Computed values

| Crystal | Symmetry | Case | Theory | Remark | Result | measured |
|---|---|---|---|---|---|---|
| TaNb2W3 | Amm2 | - | MS-PBEl | - | DOS within ~0.2 eV of EF 0.653 states/eV per atom | - |
| Zr2Ir3Cd2 | R-3m | -2.4% uniaxial strain along [1-100] | r2SCAN | - | DOS within ~0.2 eV of EF 0.472 states/eV per atom; strain-induced change in total energy 5.787 meV per atom; uniaxial normal stress (compression negative) -4.143 GPa | - |
| AuSbSe2 | R-3m | in the unit cell of AuIrSe2 | HSE06 | - | computed VBM–CBM gap 0.33 eV | - |
| LaOs2Al2B | P4/mmm | - | PBEsol+SOC | - | DOS within ~0.2 eV of EF 0.361 states/eV per atom | - |
| Au | - | +3% (111) biaxial strain | LDA | - | DOS within ~0.2 eV of EF 0.283 states/eV per atom; ⟨vF⟩ 13.47 10⁵ m/s; free-carrier plasma energy averaged over all directions 8.926 eV; free-carrier plasma energy in the ab plane 8.870 eV; bare c-axis plasma frequency ωp,c 9.037 eV; ρ × λ (directional average) 8.420 10⁻¹⁶ Ω m² | unstrained Au (Fm-3m): plasma energy 8.45 eV (Drude fit to optical data), plasma energy 8.83 eV (optical constants), plasma energy 9.1 eV (Drude plasma energy) |
| ScRuRh2B | P4/mmm | - | RPA@r2SCAN | - | formation energy from the elements -0.60 eV per atom | - |
| BaTeF6 | C2/m | on the lattice of SrTeF6 | HSE06 | without LO-TO splitting | highest-frequency Γ mode without LO–TO splitting 562 cm-1 | - |
| Sc3NiCu2 | Cmmm | (001)-plane biaxial strain: +3%, cell clamped out of plane | LDA | - | computed VBM–CBM gap 0.00 eV | - |
| HfSnPtSe6 | R3 | +1.2% (0001) biaxial strain | r2SCAN+D3(BJ) | - | lowest q = 0 optical phonon frequency ν_opt (minus sign if imaginary) 32.60 cm-1 | - |
| NbNi2Cu | P4/mmm | - | HSE06 | without LO-TO splitting | highest-frequency Γ mode without LO–TO splitting 229 cm-1 | - |
| YSc2AlN4 | R-3m | (10-10)-plane biaxial strain: +1.6%, cell clamped out of plane | AM05 | - | computed VBM–CBM gap 0.15 eV | - |
| Ba3S2Te | P-3m1 | in the unit cell of Pb3S2Te | r2SCANh | - | computed direct band gap 1.969 eV | - |
| Pt7Ag | Fm-3m | - | HSE06 | - | lowest q = 0 optical phonon frequency ν_opt (minus sign if imaginary) 86.99 cm-1 | - |
| CaGa3Al | I4mm | - | r2SCAN-L | - | DOS within ~0.2 eV of EF 0.183 states/eV per atom | - |
| Cs4OBrI | I4mm | - | PBEsol | - | formation energy from the elements -1.49 eV per atom | - |
| SnCl2 | C2/m | +2.4% (100) biaxial strain | rVV10 | - | strain-induced change in total energy 2.387 meV per atom; mean biaxial stress (tension positive) 0.592 GPa | - |